Compound, Space group, System, Functional, Remark, Result, experimental value
NbPd5, C2/m, "Pt substituting for Pd (site 2 of 3), 20% Pt", optB88-vdW, -, density of states within about 0.4 eV of the Fermi level 0.828 states/eV per atom, -
CaLi4Sb2, "R-3m, rhombohedral", "point defect Mn_{Li} (11-fold site), 1 in 28", SCAN0, -, largest spin moment on one atom 4.414 μB, -
Hf5N4Zr3, "Cm, monoclinic", -, r2SCAN meta-GGA, -, formation energy -1.36 eV/atom, -
Hf2S4Se2Zr, "Cm, monoclinic", -, DFT (PBEsol), -, calculated band gap 0.66 eV, -
AsBi6PSc8, "Immm, orthorhombic", -, r2SCAN meta-GGA, -, mean distance from P to its 6 nearest neighbours 2.779 Å, -
NaScIn2Cl6, R3, "neutral Sc-on-In antisite (site 1 of 2), 30-atom cell", r2SCAN meta-GGA, -, calculated widest gap near the Fermi level 2.046 eV; calculated gap between filled and empty levels 0.000 eV, -
Bi2Cl7Tl, "P-1, triclinic", "neutral point defect V_{Cl} (site 2 of 7), 40-atom cell", DFT-LDA, -, net spin moment of the cell 1 μB; largest spin moment on one atom 0.660 μB, -
Hg5O4Br2, Ibam, -, HSE06 hybrid DFT, -, calculated widest gap near the Fermi level 1.235 eV; calculated gap between filled and empty levels 1.235 eV, -
Ag, Fm-3m, "(311) surface, 7.3 Å film", r2SCAN meta-GGA, -, work function 4.14 eV, "Ag (Fm-3m): work function = 4.26 eV (flagged relatively uncertain, photoemission)"
CoMg2O6W, "R3, rhombohedral", "neutral point defect Li_{i}, 40-atom cell", OFR2, -, net spin moment of the cell 11 μB; largest spin moment on one atom 2.524 μB, -
(111)-oriented δ-titanium(II) hydride surface, -, 10.1 Å film, r2SCAN meta-GGA, -, distance between the film's outermost nuclei 9.450 Å; shortest distance between two atoms 1.900 Å, -
CoRu4, "R-3m, rhombohedral", -, DFT (PBEsol), -, calculated band gap 0.00 eV, -
(010)-oriented Ge2Hf2Ni surface, "C2/m, monoclinic", 3.9 Å film, HSE06 hybrid DFT, -, work function 4.36 eV, -
Hg3TeSe2, Pm, -, PET-OMat-S+D3(BJ) (machine-learned potential), -, volume 31.4 Å³/atom, -
(110)-oriented CuSbSn surface, "F-43m, cubic", 9.1 Å film, r²SCAN+SOC, -, calculated band gap 0.00 eV, -
FeGe2Sc2, "Immm, orthorhombic", -, HSE06 hybrid DFT, -, calculated band gap 0.00 eV, -
TiMnFeAl, F-43m, "(110) surface, 4.1 Å film", GAM, doubtful: it includes the strain energy of another functional's geometry, surface energy 2.36 J/m2, -
Ni15SbSn4, "P4/mmm, tetragonal", -, r2SCAN meta-GGA, -, formation energy -0.13 eV/atom, -
FeMn2Ni8Pd, "Amm2, orthorhombic", "neutral point defect V_{Ni} (site 4 of 5), 24-atom cell", r2SCAN meta-GGA, -, density of states within about 0.4 eV of the Fermi level 0.623 states/eV per atom; spin polarisation near the Fermi level -46.58 %; net spin moment of the cell 31.77 μB; largest spin moment on one atom 3.763 μB, -
Ag2Au3In, "P2/m, monoclinic", -, HSE06 hybrid DFT, -, calculated band gap 0.00 eV, -
AsCaSe3, "P1, triclinic", "point defect Cl_{Se} (site 4 of 6), 1 in 18", MS-PBEl, doubtful: it includes the strain energy of another functional's geometry, substitution energy -0.42 eV, -
Ba3OSi, "Imma, orthorhombic", "point defect Ge_{Si}, 1 in 6", HSE06 hybrid DFT, -, calculated widest gap near the Fermi level 0.375 eV; calculated gap between filled and empty levels 0.375 eV, "undoped Ba3OSi (orthorhombic inverse perovskite, Pnma): band gap = 0.62 eV (ceramic, 300 K, diffuse reflectance)"
AlC2Ta3 MAX phase, -, "point defect Pt_{Al}, 1 in 8", r²SCAN+SOC, doubtful: it includes the strain energy of another functional's geometry, substitution energy 0.47 eV, -
(110)-oriented N5Ti2V2Zr surface, "I4/mmm, tetragonal", 8.5 Å film, DFT (PBEsol), -, surface energy 1.23 J/m2, -